{"compound": "ZrNbN2", "space_group": "P-6m2", "system": "(0001)-plane biaxial strain: -1%", "method": "optB88-vdW", "calculated electronic band gap [eV]": 0.00}
{"compound": "HfSiO4", "space_group": "Cmmm", "method": "GW (G₀W₀@PBE)", "calculated electronic band gap [eV]": 3.76, "observed": "HfSiO4 (amorphous): band gap 6.0 eV"}
{"compound": "KHF2", "space_group": "I4/mcm", "method": "PBE", "calculated electronic band gap [eV]": 7.65}
{"compound": "TaMoS3Se", "space_group": "P3m1", "system": "+1% biaxial strain in the (0001) plane", "method": "PBE+D3(BJ)", "calculated electronic band gap [eV]": 0.00}
{"compound": "La2ScAlO6", "space_group": "C2/m", "system": "(100)-plane biaxial strain: +1.5%", "method": "PBEsol", "calculated electronic band gap [eV]": 3.75}
{"compound": "Pb3ZrTi2O9", "space_group": "Pm", "system": "ε_[010] = -0.5%, uniaxial", "method": "HSE06", "calculated electronic band gap [eV]": 3.32}
{"compound": "cubic perovskite BaZrO3", "system": "at 8 GPa, starting from the Amm2 structure", "method": "PBEsol", "calculated electronic band gap [eV]": 3.20, "observed": "BaZrO3 (perovskite, Pm-3m) at ambient pressure: band gap 5.0 eV (powder, optical spectroscopy)"}
{"compound": "Cs4InVP4", "space_group": "I222", "system": "+4.5% shear deformation between [010] and [100]", "method": "PBE", "calculated electronic band gap [eV]": 0.23}
{"compound": "h-ScN", "space_group": "P63/mmc", "method": "HSE06", "calculated electronic band gap [eV]": 1.48, "observed": "ScN (rock salt, Fm-3m): band gap 1.2 eV (ARPES)"}
{"compound": "Lu3Sc5S", "space_group": "P-62m", "method": "r²SCAN", "calculated electronic band gap [eV]": 0.00}
{"compound": "In2GaAs2Sb", "space_group": "P-3m1", "method": "r²SCAN", "calculated electronic band gap [eV]": 0.00}
{"compound": "GeSi2C3", "space_group": "P3m1", "method": "r²SCAN", "calculated electronic band gap [eV]": 0.00}